With r2SCAN+rVV10, we obtain for tetragonal Na3Mg2F7 (I4/mmm) a calculated density of 2.90 g/cm3, an energy relative to competing phases of 59 meV atom⁻¹ and an E_coh of 4.50 eV/atom.
Calculations on orthorhombic AgMg2InS4 (Cmmm) with hybrid DFT (HSE06) yield a computed band gap Eg of 0.73 eV.
Experimentally, LiZnN (F-43m) has a formation enthalpy of -137 kJ/mol (powder, high-temperature oxide melt drop solution calorimetry). Calculations on Nowotny–Juza lithium zinc nitride with the RPA on formation and cohesion (on r2SCAN's orbitals) yield a formation energy from exact exchange plus RPA correlation (EXX+RPA) of -0.39 eV/atom and an E_coh (RPA) of 2.83 eV/atom.
With r2SCAN+rVV10, against HSE06's band edges, we obtain for the I_i defect in monoclinic Mg2HgTe3 (Cc) a donor energy level below the bottom of the conduction band of 0.58 eV and an ionization energy of the deepest defect level, measured from the nearer band edge of 0.58 eV.
With r2SCAN+rVV10, we obtain for cubic In2Ge2O7 (indium digermanate) (Fd-3m) a bulk modulus B0 of 234 GPa.
With the study of a molecule's splitting in DFT (r2SCAN, on a path from the gas that only a learned potential relaxed), we obtain for orthorhombic Sc4O (041) (Cmce) (remark: on (041)) a r2SCAN activation energy for H2 dissociation from the gas phase of 0 eV.
With DFT (r2SCAN), we obtain for tetragonal LaCu2Ge2 (I4/mmm) a shear modulus of 57 GPa and an E-modulus of 145 GPa.
With hybrid DFT (HSE06), we obtain for tetragonal Sr3Ga2O6 (I4/mmm) a computed band gap Eg of 2.84 eV.
Calculations on orthorhombic YCoC2 (100) (Amm2) (no spin) with DFT (r2SCAN) yield a work function φ of 2.28 eV.
With r2SCAN+rVV10, we obtain for the neutral Vac_Te defect in triclinic CdIn3AsTe4 (P1) a change in total supercell magnetisation on introducing a vacancy of 0.00 μ_B.
Calculations on monoclinic Y2TaC2 (C2/c) with DFT (r2SCAN) yield a surface energy γ of the lowest-energy face in its most stable termination at the carbon-rich limit of 1.62 J m-2 and a WF of the most easily formed facet in its most stable termination at the carbon-rich chemical potential limit of 3.24 eV.
With hybrid DFT (HSE06), we obtain for Zn2GeTe4 (I-42m) an E_f of -0.37 eV/atom.
With r2SCAN+U+rVV10, we obtain for the (100) surface of Mg2GeO4 (Fd-3m) an E_surf of 1.88 J m-2.
With r2SCAN+rVV10, we obtain for tetragonal CuGaSiSe4 (I-4) a volume per atom of 22.4 A^3/atom.
Calculations on trigonal HgCd2Te3 (P3m1) with DFT (r2SCAN) yield a shear modulus of 14 GPa and an E-modulus of 38 GPa.
Calculations on tetragonal Hf2Ni (I4/mcm) with DFT (LDA) yield a calculated density of 13.81 g/cm3, an energy relative to competing phases of -13 meV atom⁻¹ and a DOS at EF of 0.96 per eV per atom.
Calculations on tetragonal MoCrB2 (I41md) with DFT (r2SCAN) yield a largest atom-resolved magnetic moment of 1.08 μ_B, a saturation magnetisation μ_0M_s of 0.00 T, an absolute value of the spin polarization at EF of 0.00 % and a lowest energy among non-FM spin configurations, referenced to FM of -30 meV per magnetic atom.
With DFT (r2SCAN), we obtain for YCu5Si3 (Cmcm) an E_f of -0.29 eV/atom.
With DFT (r2SCAN), we obtain for chalcopyrite cadmium tin diarsenide (110) a valence band maximum below the vacuum level of 5.17 eV.
Calculations on monoclinic Zn2GeSiN4 (P21) with the Wannier-Mott model (on r2SCAN's masses and permittivity) (remark: by the Wannier-Mott model) yield a computed excitonic binding energy entering the optical bandgap of 0.10 eV.
With DFT (r2SCAN), we obtain for Sr5Ga6O14 (P21/c) an E_f of -2.56 eV/atom.
Calculations on orthorhombic Mg2Pt2Ga (013) (Immm) with DFT (r2SCAN) yield an E_surf of 1.22 J m-2.
Calculations on tetragonal ThSiTe (I4/mmm) with DFT (r2SCAN) yield a bulk modulus B0 of 76 GPa.
With DFT (r2SCAN), we obtain for tetragonal Y2InGe2 (201) (P4/mbm) a work function φ of 3.85 eV.
With RPBE, we obtain for the (100) surface of tetragonal Pd4S (tetrapalladium sulfide) (P-421c) (remark: perhaps lowered by a distortion) an E_surf of 0.77 J m-2.
Calculations on trigonal Ag18FeN6Se5O18 (P3) with DFT (r2SCAN) yield a bulk modulus B0 of 57 GPa.
Calculations on monoclinic Mg7NiMo16O32 (C2) with r2SCAN+U yield a net magnetization of 0.04 μB/atom.
Calculations on triclinic Na32Mn7GaO32 (P1) with r2SCAN+U yield a bulk modulus B0 of 57 GPa.
Calculations on the (100) surface of Hf3Sn (I4/mmm) with r2SCAN+rVV10 yield a work function φ of 4.10 eV.
With r2SCAN+U, we obtain for Ni2VO2(BO3) (P21212) a shear modulus of 80 GPa and an E-modulus of 210 GPa.
Calculations on monoclinic La2C2Te (C2/c) with r2SCAN+rVV10 yield a net magnetization of 0.00 μB/atom.
Calculations on the Si_i defect in monoclinic Gd2Si2O7 (gadolinium disilicate) (P21/c) with DFT (r2SCAN) (remark: with the framework broken) yield a binding energy of a single interstitial Si atom of -4.26 eV.